Computed values

formula, symmetry, system, method, remark, result, lab value
V7Sn, "I4/mmm, #139", -, DFT-PBEsol, -, lattice constant a 4.260 Å; lattice constant c 12.25 Å; density 7.100 g/cm³; mean distance to the nearest neighbour 2.568 Å, -
C11H12FIN4O3, "P1, #1", under 1 GPa pressure, r2SCAN+D3(BJ), -, lattice constant a 5.349 Å; lattice constant c 8.944 Å; density 2.208 g/cm³; mean distance to the nearest neighbour 1.177 Å; shortest distance from C to its first shell of neighbours 1.074 Å; longest distance from C to its first shell of neighbours 1.430 Å, "C11H12FIN4O3 (P1): a = 5.26, b = 7.157, c = 9.013 Å (single crystal, 293 K, single-crystal X-ray diffraction, on the paper's own axes)"
rammelsbergite (NiAs2), "Pnnm, #58", "biaxial ε∥ = +2.25%, (001) plane", DFT-r2SCAN, -, lattice constant a 4.862 Å; lattice constant b 5.900 Å; lattice constant c 3.477 Å; density 6.944 g/cm³; mean distance to the nearest neighbour 2.388 Å; shortest distance from Ni to its first shell of neighbours 2.388 Å, "NiAs2 (Pnnm): a = 4.758, b = 5.795, c = 3.545 Å (diffraction, on the paper's own axes); unstrained NiAs2 (rammelsbergite, Pnnm): density 7.1 g/cm³ (specific gravity of natural mineral, ±0.1)"
C13H16Ru, "P-1, #2", under 8 GPa pressure, r2SCAN+D3(BJ), -, lattice constant a 7.050 Å; lattice constant b 7.554 Å; lattice constant c 7.875 Å; density 2.325 g/cm³; mean distance to the nearest neighbour 1.124 Å; shortest distance from Ru to its first shell of neighbours 2.090 Å, "C13H16Ru (P-1): a = 7.669, b = 8.274, c = 8.549 Å (single crystal, 100 K, single-crystal X-ray diffraction, on the paper's own axes)"
Pd6AgAl2, "Fmmm, #69", -, DFT-PBEsol, -, lattice constant a 4.125 Å; lattice constant b 10.27 Å; lattice constant c 12.33 Å; density 10.18 g/cm³; mean distance to the nearest neighbour 2.601 Å, -
Ga2Al4P3Sb3, "P-4m2, #115", "biaxial ε∥ = -2.4%, (001) plane", DFT-HSE06, -, lattice constant a 4.003 Å; lattice constant c 17.85 Å; density 4.096 g/cm³; mean distance to the nearest neighbour 2.447 Å; shortest distance from Ga to its first shell of neighbours 2.404 Å; longest distance from Ga to its first shell of neighbours 2.585 Å, -
HgAsP, "P3m1, #156", -, DFT-PBEsol, -, lattice constant a 3.412 Å; lattice constant c 6.879 Å; density 7.339 g/cm³; mean distance to the nearest neighbour 2.683 Å, -
F, I4/m, -, HSE06+D3, doubtful: two programs disagree under rev-vdW-DF2, lattice constant a 9.493 Å; lattice constant c 3.123 Å, -
Mg4SnSiO8, P3m1, -, DFT-HSE06, -, lattice constant a 6.030 Å; lattice constant c 5.010 Å; density 3.916 g/cm³; mean distance to the nearest neighbour 1.854 Å, -
Hf3NbC2Si2, P3m1, -, DFT-r2SCAN, -, lattice constant a 3.238 Å; lattice constant c 13.20 Å; density 9.816 g/cm³; mean distance to the nearest neighbour 2.375 Å, -
CoTiRhSe4, "Cm, #8", -, DFT-r2SCAN, -, lattice constant a 13.24 Å; lattice constant b 3.650 Å; lattice constant c 6.089 Å; density 6.658 g/cm³; mean distance to the nearest neighbour 2.463 Å; β of the conventional cell 117.0 °, -
WTe2, P-6m2, -, rev-vdW-DF2, -, lattice constant a 3.541 Å; lattice constant c 28.71 Å; density 9.353 g/cm³; mean distance to the nearest neighbour 2.737 Å, "WTe2 (orthorhombic, Pmn21): density 9.51 g/cm³"
Cu2ZnSnSSe3, "P1, #1", uniaxially strained by -1.5% along [001], DFT-r2SCAN, -, lattice constant a 5.645 Å; lattice constant b 5.652 Å; lattice constant c 6.773 Å; density 5.444 g/cm³; mean distance to the nearest neighbour 2.359 Å; shortest distance from Zn to its first shell of neighbours 2.348 Å, -
C8H4N2S2, "P21/c, #14", under 2 GPa pressure, r2SCAN+D3(BJ), -, lattice constant a 3.639 Å; lattice constant b 15.82 Å; lattice constant c 6.623 Å; density 1.926 g/cm³; mean distance to the nearest neighbour 1.262 Å; shortest distance from H to its first shell of neighbours 1.079 Å, -
Sn3SeTe2, I4/mmm, +0.5% uniaxial strain along [001], DFT-r2SCAN, -, lattice constant a 4.429 Å; lattice constant c 18.84 Å; density 6.202 g/cm³; mean distance to the nearest neighbour 3.073 Å; shortest distance from Sn to its first shell of neighbours 3.012 Å; longest distance from Sn to its first shell of neighbours 3.241 Å, -
SrPd5Ge2, "Immm, #71", under 6 GPa pressure, DFT-r2SCAN, -, lattice constant a 3.899 Å; lattice constant b 7.122 Å; lattice constant c 9.850 Å; density 9.289 g/cm³; mean distance to the nearest neighbour 2.512 Å; shortest distance from Pd to its first shell of neighbours 2.414 Å, -
MgHgTe2, "Fdd2, #43", -, DFT-HSE06, -, lattice constant a 9.189 Å; lattice constant b 9.189 Å; lattice constant c 13.08 Å; density 5.776 g/cm³; mean distance to the nearest neighbour 2.807 Å, -
NpAu2Si2, "I4/mmm, #139", -, DFT-PBEsol, -, lattice constant a 4.155 Å; lattice constant c 10.35 Å; density 12.77 g/cm³; mean distance to the nearest neighbour 2.555 Å, "a = 4.248, c = 10.221 Å (diffraction)"
Cu2Ag7, "P-31m, #162", under 3 GPa pressure, DFT-r2SCAN, -, lattice constant a 4.883 Å; lattice constant c 6.837 Å; density 10.38 g/cm³; mean distance to the nearest neighbour 2.747 Å; shortest distance from Ag to its first shell of neighbours 2.745 Å; longest distance from Ag to its first shell of neighbours 2.913 Å, -
Au6ZnGa, "Cmmm, #65", -, DFT-r2SCAN, -, lattice constant a 5.966 Å; lattice constant b 14.68 Å; lattice constant c 3.074 Å; density 16.25 g/cm³; mean distance to the nearest neighbour 2.765 Å; shortest distance from Zn to its first shell of neighbours 2.715 Å, -
MoW3S8, Imm2, -, r2SCAN+D3(BJ), -, lattice constant a 3.169 Å; lattice constant b 24.75 Å; lattice constant c 5.490 Å; density 6.973 g/cm³; mean distance to the nearest neighbour 2.402 Å; shortest distance from W to its first shell of neighbours 2.397 Å, -
La8Pd2Se2S3O, "C2/m, #12", -, DFT-r2SCAN, -, lattice constant a 14.56 Å; lattice constant b 8.215 Å; lattice constant c 8.400 Å; density 6.385 g/cm³; mean distance to the nearest neighbour 2.868 Å; β of the conventional cell 124.4 °, -
BiNi2GaO6, "R3, #146", -, DFT-HSE06, -, lattice constant a 5.134 Å; lattice constant c 13.97 Å; density 7.686 g/cm³; mean distance to the nearest neighbour 1.942 Å; shortest distance from Ni to its first shell of neighbours 1.850 Å; longest distance from Ni to its first shell of neighbours 2.178 Å, -
In2Ga3As5, Cm, -, DFT-HSE06, -, lattice constant a 13.69 Å; lattice constant b 4.128 Å; lattice constant c 10.14 Å; density 5.407 g/cm³; mean distance to the nearest neighbour 2.495 Å; β of the conventional cell 119.3 °, -